K2HfTeO6 [Fm-3m], +1.2% uniaxial strain along [001] / r2SCAN+D3(BJ) (remark: without LO-TO splitting) / highest optical phonon frequency at Γ: 851 cm⁻¹
WZ indium(III) phosphide, strained +4.5% in shear between [11-20] and [0001] / HSE06 (remark: without LO-TO splitting) / highest optical phonon frequency at Γ: 336 cm⁻¹ [measured: unstrained InP (zinc blende, F-43m): highest zone-centre phonon 302 cm⁻¹ (confocal micro-Raman)]
Ga3Sr3Ge2SbO14 [No. 150], ε_biax = -1.5% in the (0001) plane / GGA-PBEsol (remark: without LO-TO splitting) / highest optical phonon frequency at Γ: 814 cm⁻¹
ZnCoZrSc [No. 99], strained +4.5% in shear between [001] and [100] / GGA-PBEsol (remark: without LO-TO splitting) / highest optical phonon frequency at Γ: 237 cm⁻¹
Pb2BeMgAs4 [No. 82] / GGA-PBEsol (remark: without LO-TO splitting) / highest optical phonon frequency at Γ: 504 cm⁻¹
IrSrGe2 [No. 166], ε_biax = +0.75% in the (0001) plane / HSE12s (remark: without LO-TO splitting) / highest optical phonon frequency at Γ: 198 cm⁻¹
BN [P-6m2], +0.5% uniaxial strain along [0001] / vdW-DF-cx (remark: without LO-TO splitting) / highest optical phonon frequency at Γ: 1386 cm⁻¹ [measured: unstrained BN (hexagonal, AA' stacking, P63/mmc): highest zone-centre phonon 1366 cm⁻¹ (Raman spectroscopy)]
CuRuMoW [No. 25] / MACE-MPA-0 (machine-learned potential) (remark: without LO-TO splitting) / highest optical phonon frequency at Γ: 220 cm⁻¹
Os2SrO6 [No. 162], ε_biax = +0.5% in the (0001) plane / GGA-PBEsol (remark: without LO-TO splitting) / highest optical phonon frequency at Γ: 657 cm⁻¹
HgNa3F6 [No. 146], under an applied pressure of 16 GPa / r²SCAN (remark: without LO-TO splitting) / highest optical phonon frequency at Γ: 498 cm⁻¹
GaAu2Sb [No. 166] / PET-OMAD-S (machine-learned potential) (remark: doubtful: it relaxed to a cell whose proportions differ from the given one's by over 8%; without LO-TO splitting) / highest optical phonon frequency at Γ: 180 cm⁻¹
δ-gallium(II) selenide [No. 186], uniaxial strain ∥ [11-20]: +1% / rVV10 (remark: without LO-TO splitting) / highest optical phonon frequency at Γ: 286 cm⁻¹ [measured: unstrained GaSe (ε, P-6m2): highest zone-centre phonon 308 cm⁻¹ (298 K, A1' mode, Raman)]
Mn2SrBa2O8 [No. 166], ε_biax = -0.75% in the (0001) plane / HSE06 (remark: without LO-TO splitting) / highest optical phonon frequency at Γ: 895 cm⁻¹
In2ScYN4 [No. 139], under an applied pressure of 8 GPa / HSE06 (remark: without LO-TO splitting) / highest optical phonon frequency at Γ: 541 cm⁻¹
LaAgSi2 [Cmcm] / GGA-PBEsol (remark: without LO-TO splitting) / highest optical phonon frequency at Γ: 436 cm⁻¹
NaRhBr6 [R-3] / r²SCAN (remark: without LO-TO splitting) / highest optical phonon frequency at Γ: 227 cm⁻¹
V2ScLuO8 [No. 82] / HSE06 (remark: without LO-TO splitting) / highest optical phonon frequency at Γ: 870 cm⁻¹
RuV [No. 65] / HSE06 (remark: without LO-TO splitting) / highest optical phonon frequency at Γ: 286 cm⁻¹
AgLaOSe [No. 129], +2% [001] uniaxial strain, lateral dimensions fixed / GGA-PBEsol (remark: without LO-TO splitting) / highest optical phonon frequency at Γ: 426 cm⁻¹
tetragonal SiS2 [I-42d], +1% uniaxial strain along [100], other dimensions held / r²SCAN (remark: without LO-TO splitting) / highest optical phonon frequency at Γ: 545 cm⁻¹ [measured: unstrained SiS2 (bulk chain structure of edge-sharing tetrahedra, Ibam): highest zone-centre phonon 630 cm⁻¹ (Raman)]
AlScBa [No. 139] / GGA-PBEsol (remark: without LO-TO splitting) / highest optical phonon frequency at Γ: 250 cm⁻¹
Cu2CdPbO2Te2 [Fmm2], at 2 GPa / GGA-PBEsol (remark: without LO-TO splitting) / highest optical phonon frequency at Γ: 487 cm⁻¹
HfPd6Zn [P4/mmm], -0.75% biaxial strain in the (001) plane / SevenNet-0 (machine-learned potential) (remark: without LO-TO splitting) / highest optical phonon frequency at Γ: 172 cm⁻¹
Ir2Cu [No. 164] / GGA-PBEsol (remark: without LO-TO splitting) / highest optical phonon frequency at Γ: 247 cm⁻¹
Ga2InP2As [No. 44] / r²SCAN (remark: without LO-TO splitting) / highest optical phonon frequency at Γ: 368 cm⁻¹
ordered Cd0.5Zn0.5SiSb0.5P1.5 [No. 1] / r²SCAN (remark: without LO-TO splitting) / highest optical phonon frequency at Γ: 467 cm⁻¹
BaCrF6 [R-3m], +1% biaxial strain in the (0001) plane, other dimensions held / GGA-PBEsol (remark: without LO-TO splitting) / highest optical phonon frequency at Γ: 597 cm⁻¹
Na2FrAsTe4 [No. 121] / GGA-PBEsol (remark: without LO-TO splitting) / highest optical phonon frequency at Γ: 228 cm⁻¹
ordered ZnS0.6Se0.4 [No. 160] / r²SCAN (remark: without LO-TO splitting) / highest optical phonon frequency at Γ: 335 cm⁻¹
NbYMg2O6 [No. 146] / r²SCAN (remark: without LO-TO splitting) / highest optical phonon frequency at Γ: 740 cm⁻¹
PdLaSi [No. 187] / MACE-MPA-0 (machine-learned potential) (remark: without LO-TO splitting) / highest optical phonon frequency at Γ: 249 cm⁻¹
In3Ga2As2Bi3 [No. 160], using the In3Ga2As2Sb3 cell parameters / SevenNet-0 (machine-learned potential) (remark: without LO-TO splitting) / highest optical phonon frequency at Γ: 216 cm⁻¹